Calculated properties

Compound & Space group & Case & Functional & Remark & Result & experiment \\
\hline
Co (cobalt) & Fm-3m & - & PBEsol & - & volume 10.4 Å³ per atom & volume = 11.13 Å³/atom (291 K, diffraction) \\
Ti4O7Te & Pmm2 & - & MACE-MPA-0 (machine-learned potential) & - & formation energy -2.84 eV per atom & - \\
Cs2AgSbCl6 double perovskite & Fm-3m & +1% biaxial strain in the (110) plane & PBEsol & - & calculated band gap 1.10 eV & - \\
Ni2CoMn & Pmmm & - & PBE & - & density of states within about 0.4 eV of the Fermi level 1.258 states/eV per atom; largest spin moment on one atom 3.100 μB & - \\
CuAuO & Cmme & - & PBE & - & volume 15.7 Å³ per atom & - \\
Pb3ZrTi2O9 & Pmm2 & +2% biaxial strain in the (100) plane & PBEsol & - & volume 13.6 Å³ per atom & - \\
TaTiSi4 & Amm2 & -0.5% uniaxial strain along [010] & PBEsol & - & longest distance from Ta to its first shell of neighbours 2.918 Å; mean transverse strain 0.166 % & - \\
Sn3Si5 & Cm & - & rev-vdW-DF2 & doubtful: it includes the strain energy of another functional's geometry & formation energy 0.21 eV per atom & - \\
SiO2 (silicon dioxide) & Cc & - & PBEsol & - & lattice constant a 5.085 Å; lattice constant b 8.733 Å; lattice constant c 8.385 Å; density 2.145 g/cm³; mean distance to the nearest neighbour 1.616 Å; β of the conventional cell 91.53 ° & a = 18.54, b = 4.99, c = 23.83 Å (X-ray diffraction, on the paper's own axes), density = 2.3 g/cm³ (tridymite) \\
BiPbMnBa & Imm2 & - & PBE & - & volume 33.0 Å³ per atom & - \\
Al2Co & I4/mmm & - & PET-OMat-S (machine-learned potential) & - & lowest optical phonon at the zone centre (negative if imaginary) 218.6 cm⁻¹ & - \\
MgHgSeTe & Pmm2 & - & SevenNet-l3i5 (machine-learned potential) & without LO-TO splitting & highest zone-center phonon 246 cm⁻¹ & - \\
CdHg3S4 & P3m1 & - & WC & - & formation energy -0.31 eV per atom & - \\
Eu2STe & P4/mmm & - & PBE & - & volume 30.1 Å³ per atom & - \\
Hf2ZrO6 & P-3m1 & - & GW (G0W0 from PBE) & - & calculated band gap 5.07 eV & - \\
Al2B4N5As & P3m1 & - & PBE+D3(BJ) & - & density of states within about 0.4 eV of the Fermi level 0.161 states/eV per atom & - \\
K2HgAs & P63/mmc & +2% biaxial strain in the (10-10) plane, other dimensions held & PBEsol & - & density of states within about 0.2 eV of the Fermi level 0.645 states/eV per atom; energy relative to the unstrained cell 1.720 meV/atom; mean in-plane stress, positive in tension 0.644 GPa & - \\
MnScCa2O5 & Ima2 & - & PBE+U & - & formation energy -3.05 eV per atom & - \\
In2B3N3As2 & R3m & - & r²SCAN+rVV10 & - & formation energy 0.09 eV per atom & - \\
ReNbS2Se2 & R3m & +2% biaxial strain in the (0001) plane & PBE+D3(BJ) & - & volume 19.2 Å³ per atom & - \\
AlN (aluminum nitride) & P63/mmc & started as NiAs type & PW91 & - & shear modulus (Hill average) 176.3 GPa; Young's modulus (Hill average) 425.5 GPa; energy relative to the zinc blende structure 320.6 meV/atom; Poisson's ratio (Hill average) 0.207; longitudinal speed of sound in a polycrystal 10.98 km/s & AlN (P63mc): shear modulus = 131 GPa (ceramic, average over several tests, plate impact tests), Young's modulus = 330 GPa (substrate ceramic), longitudinal speed of sound = 10.45 km/s (ceramic, sintered, 4-6 um grains, 1-2% voids); AlN (hexagonal, P63mc): Poisson's ratio = 0.25 (ceramic) \\
VS2 (vanadium disulfide) & - & 2D slab & r2SCAN & - & lowest optical phonon at the zone centre (negative if imaginary) 213.6 cm⁻¹ & - \\
Au (gold) & - & - & PBE & - & elastic constant C44 27.26 GPa & C44 = 41.95 GPa (single crystal, 293 K, adiabatic) \\
rock-salt yttrium monophosphide & Fm-3m & - & PBE & - & volume 22.7 Å³ per atom & volume = 22.69 Å³/atom (diffraction) \\
MoCoSi & F-43m & -2% biaxial strain in the (001) plane & PET-OMat-S (machine-learned potential) & - & energy relative to the unstrained cell 10.01 meV/atom; mean in-plane stress, positive in tension -5.762 GPa & - \\
GdYN2 & P-6m2 & - & r2SCAN & - & calculated band gap 0.51 eV & - \\
HgCd2S2Te & P3m1 & - & PBE & - & shear modulus (Hill average) 13.75 GPa; Young's modulus (Hill average) 37.41 GPa; elastic constant C11 67.47 GPa; elastic constant C12 34.88 GPa; elastic constant C13 30.55 GPa; elastic constant C33 74.61 GPa & - \\
HfSi (hafnium monosilicide) & Pm-3m & - & optB88-vdW & - & density of states at the Fermi level 1.266 states/eV per atom & - \\
anti-CdCl2-type caesium oxide & R-3m & -0.75% biaxial strain in the (0001) plane & r2SCAN & - & lowest optical phonon at the zone centre (negative if imaginary) 52.01 cm⁻¹ & - \\
GeSi3 & R3m & at 2 GPa & GW (G0W0 from PBE) & - & calculated smallest direct gap 1.847 eV & - \\
HgSnTeSe & - & 2D slab, +1.5% uniaxial strain in its plane, at right angles to a shortest lattice vector, other dimensions held & PBE & - & mean distance to the nearest neighbour 2.897 Å; height between the outermost atoms 3.682 Å; shortest distance from Se to its first shell of neighbours 2.704 Å; longest distance from Se to its first shell of neighbours 3.056 Å & - \\
Pb6NiCo2Mn3 & Cmmm & - & PBEsol & - & volume 18.8 Å³ per atom & - \\